Calculated properties

When Ca2Pt3Si (R-3m) is calculated with r2SCAN, the volume is 18 Å^3/atom.
When LiRh2Bi (Fm-3m) is calculated with r2SCAN, the volume is 16 Å^3/atom.
When I6Li2Sn (P-31c) is calculated with r²SCAN+rVV10, the volume is 34 Å^3/atom.
When InSbSe (C2/m) is calculated with r²SCAN+rVV10, the volume is 28 Å^3/atom.
When Cd3In2Te6 (C2) is calculated with r²SCAN+rVV10, the volume is 35 Å^3/atom.
When C15 Bi2K is calculated with r²SCAN+rVV10, the volume is 35 Å^3/atom.
We ran r2SCAN on Mo2Nb2W3 (R-3m) and found that its volume is 16 Å^3/atom.
When BaBi3Fe3TiO12 (P1) is calculated with r2SCAN, the volume is 13 Å^3/atom.
We ran r2SCAN on Tl2BaO2 (R-3m) and found that its volume is 23 Å^3/atom.
When MoN2Zr (P-6m2) is calculated with r2SCAN, the volume is 11 Å^3/atom.
When MgMnS4Ti (Imma) is calculated with r2SCAN, the volume is 20 Å^3/atom.
When Ga3La2Pd (Cm) is calculated with r2SCAN, the volume is 22 Å^3/atom.
We ran HSE06 on In17GaMo3O36 (P1) and found that its volume is 12 Å^3/atom.
When Br6O4Sm3Ta (P63/m) is calculated with r²SCAN+rVV10, the volume is 21 Å^3/atom.
We ran HSE06 on BLi3S3 (Pnma) and found that its volume is 18 Å^3/atom. In the lab, it shows a volume of 18.05 Å³/atom (293 K, diffraction).
We ran r2SCAN on N32Ta15WZn8 (Cm) and found that its volume is 12 Å^3/atom.